DFT results

## FeCoB2 in I-4m2
DFT-PBEsol results
cell parameter a: 2.909 Å
lattice constant c: 14.56 Å
D_calc: 7.354 g/cm3
average distance from each atom to its closest neighbor: 1.941 Å

## SnPbI4, ultrathin sheet
PET-OMat-S (machine-learned potential) results
mean 2D Young's modulus: 13.67 N/m

## tetragonal GeBiSbSe4 in I-4m2, no. 119
MACE-MPA-0 (machine-learned potential) results
atomic volume: 27.2 Å³ per atom

## orthorhombic Ga4In4Se6TeS in Amm2, no. 38, under uniaxial strain of +2% in the [010] direction, other dimensions fixed
PET-OMAD-S (machine-learned potential) results
energy relative to the unstrained structure: 1.234 meV/atom
uniaxial tensile stress (negative in compression): 0.781 GPa

## Co2Ni2SnGe in P3m1, at 5 GPa
DFT-PBE results
density of states N(E) averaged over approximately E_F ± 0.2 eV: 0.881 states/eV per atom

## wurtzite GaSb in P63mc, no. 186
PBE0 results
calculated smallest valence-to-conduction band gap at the same k-point: 1.327 eV
experimental value: GaSb (P63mc): band gap 0.84 eV (nanostructure, monochromated valence EELS onset)

## λ-Ta2O5, P = 10 GPa
HSE06@PBE results
calculated band-gap energy: 4.14 eV
experimental value: Ta2O5 (phase not stated): band gap 4.0 eV (n-type)

## tetragonal Al8Fe4Gd in I4/mmm, no. 139, -1.6% (001) biaxial strain
DFT-r2SCAN results
density of states N(E) averaged over approximately E_F ± 0.4 eV: 0.477 states/eV per atom
spin polarization P close to the Fermi level: -38.48 %
maximum atom-resolved spin moment: 6.962 μ_B

## cubic TiAgRb2F6 in Fm-3m, no. 225
DFT-PBEsol results
net magnetization: 0.10 μ_B/atom

## tetragonal MoHfSe5 in I4mm, no. 107, P = 1 GPa
DFT-PBEsol results
density of states N(E) averaged over approximately E_F ± 0.2 eV: 0.612 states/eV per atom

## realgar (AsS) in P21/c, no. 14, +1.8% shear deformation between [010] and [001]
r2SCAN+D3(BJ) results
electron effective mass: 0.82 m_0

## trigonal Hg3SSeTe in P3m1, no. 156
PBE+D3 results
bulk modulus B: 46 GPa

## tetragonal ScCa2PO6 in I4/m, no. 87
DFT-PBE results
calculated band-gap energy: 4.16 eV

## B2 AlCo in Pm-3m, no. 221, +1% (110) biaxial strain
DFT-PBEsol results
density of states N(E) averaged over approximately E_F ± 0.2 eV: 0.465 states/eV per atom
mean Fermi velocity ⟨v_F⟩: 3.030 10⁵ m/s

## B2 MnPd, -1.5% (110) biaxial strain
DFT-PBE results
density of states N(E) averaged over approximately E_F ± 0.4 eV: 0.581 states/eV per atom
maximum atom-resolved spin moment: 3.764 μ_B
experimental value: unstrained MnPd (CuAuI type, P4/mmm): ordered moment 4.4 μB (for Mn, 298 K, neutron diffraction)

## cubic TiZrPb2O6 in Fm-3m, no. 225, P = 7.5 GPa
DFT-PBE results
atomic volume: 13.0 Å³ per atom

## monoclinic AlGa2InSb4 in Cm, no. 8
PET-OMAD-S (machine-learned potential) results
minimum optical phonon frequency ω_min at the Γ point (imaginary modes negative): 33.88 1/cm

## LiH2OCl in Cmcm, +1.5% biaxial strain in the (100) plane
WC results
electron effective mass: 0.46 m_0

## orthorhombic HfO2 in Pca21, no. 29, +1% (001) biaxial strain
SevenNet-0 (machine-learned potential) results
energy relative to the unstrained structure: 2.951 meV/atom
average in-plane stress (σ_xx + σ_yy)/2 (tensile > 0): 4.112 GPa

## monoclinic MoW6N7 in Cm, no. 8
DFT-PBE results
atomic volume: 10.3 Å³ per atom

## LuIn2Ga in P4/mmm
RPBE results
E_form: -0.32 eV/atom

## Hg2Ga2Se3Te in P3m1
PBE+D3 results
density of states N(E) averaged over approximately E_F ± 0.2 eV: 0.522 states/eV per atom

## double perovskite NbYBa2O6, (111)-plane biaxial strain: +2%, cell clamped out of plane
PET-OMAD-S (machine-learned potential) results
energy relative to the unstrained structure: 11.35 meV/atom
average in-plane stress (σ_xx + σ_yy)/2 (tensile > 0): 5.839 GPa

## cubic Li2S
HSE06@PBE results
calculated smallest valence-to-conduction band gap at the same k-point: 5.405 eV